First-principles data

[r²SCAN+rVV10] Y3RhC4 in C2/m: volume = 15.1 Å^3/atom
[DFT-r2SCAN] La2MgSi2 in P4/mbm: volume = 25.5 Å^3/atom
[DFT-r2SCAN] CuInMo2O8 in C2/c: volume = 11.4 Å^3/atom [observed: volume 11.46 Å³/atom (diffraction)]
[r²SCAN+rVV10] LiZnScO3 in Pnma: volume = 9.8 Å^3/atom
[HSE06+D3] CsLiZnAl2Te5 in P2221: volume = 30.5 Å^3/atom
[DFT-r2SCAN] LiPN2 in I-42d: volume = 9.3 Å^3/atom [observed: volume 9.31 Å³/atom (diffraction)]
[r²SCAN+rVV10] InAlF6 in R-3: volume = 12.0 Å^3/atom
[DFT-r2SCAN] Ti4N5 in I4/m: volume = 10.2 Å^3/atom
[r²SCAN+rVV10] Cs2TaVN4 in I-4: volume = 19.5 Å^3/atom
[DFT-r2SCAN] ZnSc2Se4 in P63mc: volume = 23.8 Å^3/atom
[r²SCAN+rVV10] MgZnP2Se6 in P21: volume = 23.5 Å^3/atom
[DFT-r2SCAN] W2O5 in C2/c: volume = 11.7 Å^3/atom
[r²SCAN+U] K2TiCl4 in C2/c: volume = 27.9 Å^3/atom
[r²SCAN+rVV10] Na2CdSe2 in Ibam: volume = 25.5 Å^3/atom
[DFT-r2SCAN] Zr2BN in R-3m: volume = 13.0 Å^3/atom
[DFT-HSE06] LiCuMg2Te2I2 in P-421m: volume = 32.5 Å^3/atom
[DFT-r2SCAN] Cu8NiIn7Te16 in P-4: volume = 29.5 Å^3/atom
[r²SCANh] La6Cu7ScO14 in R-3: volume = 17.2 Å^3/atom
[r²SCAN+rVV10] Dy2NCl3 in Pbcn: volume = 21.4 Å^3/atom
[DFT-r2SCAN] BaSrAsF in P-1: volume = 28.6 Å^3/atom
[r²SCAN+rVV10] Li3Sb(OH)6Cl2 in R-3m: volume = 10.4 Å^3/atom
[r²SCAN+rVV10] InSeF in C2/m: volume = 21.1 Å^3/atom
[DFT-r2SCAN] TiNb3Al8 in P4/mmm: volume = 16.0 Å^3/atom
[DFT-HSE06] Zn5Al18O32 in P-42m: volume = 9.5 Å^3/atom
[DFT-r2SCAN] Sr7AuTa32O88 in C2: volume = 13.1 Å^3/atom
[r²SCAN+rVV10] Cs2Se3S in P21/c: volume = 36.6 Å^3/atom
[DFT-r2SCAN] Ag5Ga6O12 in P21/m: volume = 12.3 Å^3/atom
[r²SCAN+rVV10] Pd2PtAs6 in Pbca, no spin: volume = 18.0 Å^3/atom
[DFT-r2SCAN] Pt2Cu3 in R-3m: volume = 13.3 Å^3/atom
[r²SCAN+rVV10] Cs4AuI3 in Im-3m: volume = 44.9 Å^3/atom
[DFT-r2SCAN] CuScNb7TcO21 in P1: volume = 11.1 Å^3/atom
[DFT-PBEsol] ZnO2 in Pa-3: volume = 9.6 Å^3/atom